DFT results

At the DFT (r2SCAN) level, tetragonal TaAgCo$_{2}$ (P4/mmm, tetragonal) (remark: doubtful) shows a density of states within about 0.2 eV of the Fermi level of 0.150 states/eV per atom.

At the DFT (PBE) level, rock salt rubidium chloride shows a shear modulus (Hill average) of 7.68 GPa, a Young's modulus (Hill average) of 19.53 GPa, an elastic constant C11 of 31.88 GPa, an elastic constant C12 of 5.43 GPa and an elastic constant C44 of 5.25 GPa. As measured, RbCl (Fm-3m) has a shear modulus of 7.75 GPa (rock salt, 298 K, Hill average of single-crystal elastic constants, ultrasonic pulse), a Young's modulus of 21 GPa (cubic, polycrystal, 293 K), a C11 of 36.5 GPa (rock-salt), a C12 of 6.2 GPa (single crystal, 300 K) and a C44 of 4.68 GPa.